Simulation summary

Calculations on H2Ba2SOI2 (Cm) (using the H2Pb2SOI2 cell parameters) with rVV10 (remark: without LO-TO splitting) yield a highest phonon wavenumber at q = 0 (without LO–TO splitting) of 3603 cm-1.
With r²SCAN, we obtain for V2YLaO8 (I-4) (-3% biaxial strain parallel to (100), zero out-of-plane strain) (remark: without LO-TO splitting) a highest phonon wavenumber at q = 0 (without LO–TO splitting) of 881 cm-1.
Calculations on Cu2BeSiS4 (I-42m) with r²SCAN (remark: without LO-TO splitting) yield a highest phonon wavenumber at q = 0 (without LO–TO splitting) of 569 cm-1.
With r²SCAN, we obtain for AuGaIn2O6 (P-1) (remark: without LO-TO splitting) a highest phonon wavenumber at q = 0 (without LO–TO splitting) of 683 cm-1.
With SG4, we obtain for InSbO2 (R-3m) (remark: without LO-TO splitting) a highest phonon wavenumber at q = 0 (without LO–TO splitting) of 514 cm-1.
With DFT-LDA, we obtain for Cd5OS4 (I-4m2) (remark: without LO-TO splitting) a highest phonon wavenumber at q = 0 (without LO–TO splitting) of 401 cm-1.
In the lab, unstrained Ru2SrO6 (layered hexagonal, Ru honeycomb, P-31m) shows a highest zone-centre phonon of 632.5 cm⁻¹ (powder, 300 K, polarized Raman). Calculations on Ru2SrO6 (P-31m) (-0.8% (10-10) biaxial strain) with PET-MAD-S 1.6 (machine-learned potential) (remark: without LO-TO splitting) yield a highest phonon wavenumber at q = 0 (without LO–TO splitting) of 651 cm-1.
Calculations on TiNbSiC (P-6m2) with PET-OMat-S (machine-learned potential) (remark: without LO-TO splitting) yield a highest phonon wavenumber at q = 0 (without LO–TO splitting) of 623 cm-1.
Calculations on HfZr2S3Se3 (P3m1) with r2SCAN+D3(BJ) (remark: without LO-TO splitting) yield a highest phonon wavenumber at q = 0 (without LO–TO splitting) of 331 cm-1.
Calculations on OsCa2O6 (P-3) with r²SCAN (remark: without LO-TO splitting) yield a highest phonon wavenumber at q = 0 (without LO–TO splitting) of 820 cm-1.
Calculations on VSe (P63/mmc) (-0.8% (0001) biaxial strain) with MACE-MPA-0 (machine-learned potential) (remark: not the ground state; without LO-TO splitting) yield a highest phonon wavenumber at q = 0 (without LO–TO splitting) of 205 cm-1.
With PET-MAD-S 1.6 (machine-learned potential), we obtain for Ga2ZrHf5N2 (Amm2) (remark: without LO-TO splitting) a highest phonon wavenumber at q = 0 (without LO–TO splitting) of 518 cm-1.
With GGA-PBEsol, we obtain for GaMn (P213) (external pressure of 5 GPa) (remark: without LO-TO splitting) a highest phonon wavenumber at q = 0 (without LO–TO splitting) of 321 cm-1.
Calculations on HgNa2SiS4 (I-42m) (using the Na2HgSiSe4 cell parameters) with r²SCAN (remark: without LO-TO splitting) yield a highest phonon wavenumber at q = 0 (without LO–TO splitting) of 470 cm-1.
With PET-OMat-S (machine-learned potential), we obtain for Cu5InSb (P4/mmm) (remark: without LO-TO splitting) a highest phonon wavenumber at q = 0 (without LO–TO splitting) of 195 cm-1.
Calculations on B3AlP2Sb2 (P3m1) with MACE-MPA-0 (machine-learned potential) (remark: doubtful: it relaxed to a cell whose proportions differ from the given one's by over 8%; without LO-TO splitting) yield a highest phonon wavenumber at q = 0 (without LO–TO splitting) of 570 cm-1.
Calculations on V5ZrC6 (P4/mmm) with GGA-PBEsol (remark: without LO-TO splitting) yield a highest phonon wavenumber at q = 0 (without LO–TO splitting) of 734 cm-1.
Calculations on Fe2P2O7 (C2/m) with GGA-PBEsol (remark: without LO-TO splitting) yield a highest phonon wavenumber at q = 0 (without LO–TO splitting) of 1124 cm-1.
With GGA-PBEsol, we obtain for orthorhombic NiGe (Pnma) (+2% strain along the [001] axis, no transverse cell relaxation) (remark: without LO-TO splitting) a highest phonon wavenumber at q = 0 (without LO–TO splitting) of 272 cm-1.
With HSE, we obtain for CsCl-type AlCo (remark: without LO-TO splitting) a highest phonon wavenumber at q = 0 (without LO–TO splitting) of 341 cm-1.
With DFT-LDA, we obtain for Pb3Si5 (I-42m) (remark: without LO-TO splitting) a highest phonon wavenumber at q = 0 (without LO–TO splitting) of 444 cm-1.
Calculations on Hg6S2Te3Se (Cm) with PET-MAD-S 1.6 (machine-learned potential) (remark: without LO-TO splitting) yield a highest phonon wavenumber at q = 0 (without LO–TO splitting) of 240 cm-1.
With PET-OMat-S (machine-learned potential), we obtain for AlInB2P4 (Pmm2) (remark: without LO-TO splitting) a highest phonon wavenumber at q = 0 (without LO–TO splitting) of 639 cm-1.
With GGA-PBEsol, we obtain for VTiSi (P4/nmm) (+2% uniaxial deformation along [100]) (remark: without LO-TO splitting) a highest phonon wavenumber at q = 0 (without LO–TO splitting) of 414 cm-1.
Experimentally, unstrained SnS2 (P-3m1) has a highest zone-centre phonon of 339 cm⁻¹ (single crystal, room-temperature far-infrared reflectivity). With optB88-vdW, we obtain for SnS2 (Pnnm) (using the PbS2 cell parameters) (remark: without LO-TO splitting) a highest phonon wavenumber at q = 0 (without LO–TO splitting) of 432 cm-1.
Calculations on IrSF (P3m1) with SevenNet-l3i5+D3(BJ) (machine-learned potential) (remark: without LO-TO splitting) yield a highest phonon wavenumber at q = 0 (without LO–TO splitting) of 429 cm-1.
Calculations on GeBi2S2Te2 (R3m) with optB88-vdW (remark: without LO-TO splitting) yield a highest phonon wavenumber at q = 0 (without LO–TO splitting) of 232 cm-1.
Calculations on AgSrSi3 (I4mm) (+2.4% (110) biaxial strain) with r²SCAN (remark: without LO-TO splitting) yield a highest phonon wavenumber at q = 0 (without LO–TO splitting) of 341 cm-1.
With GGA-PBEsol, we obtain for Si2N2O (Cmc21) (remark: without LO-TO splitting) a highest phonon wavenumber at q = 0 (without LO–TO splitting) of 1056 cm-1.
With MACE-MPA-0 (machine-learned potential), we obtain for RuYLa2Ba (P4/mmm) (remark: without LO-TO splitting) a highest phonon wavenumber at q = 0 (without LO–TO splitting) of 145 cm-1.
Calculations on Zn4HgCdS6 (P3m1) with HSE (remark: without LO-TO splitting) yield a highest phonon wavenumber at q = 0 (without LO–TO splitting) of 336 cm-1.
With r²SCAN, we obtain for Sr3Ca5As4 (C2) (+1.12% shear strain between [010] and [001]) (remark: without LO-TO splitting) a highest phonon wavenumber at q = 0 (without LO–TO splitting) of 226 cm-1.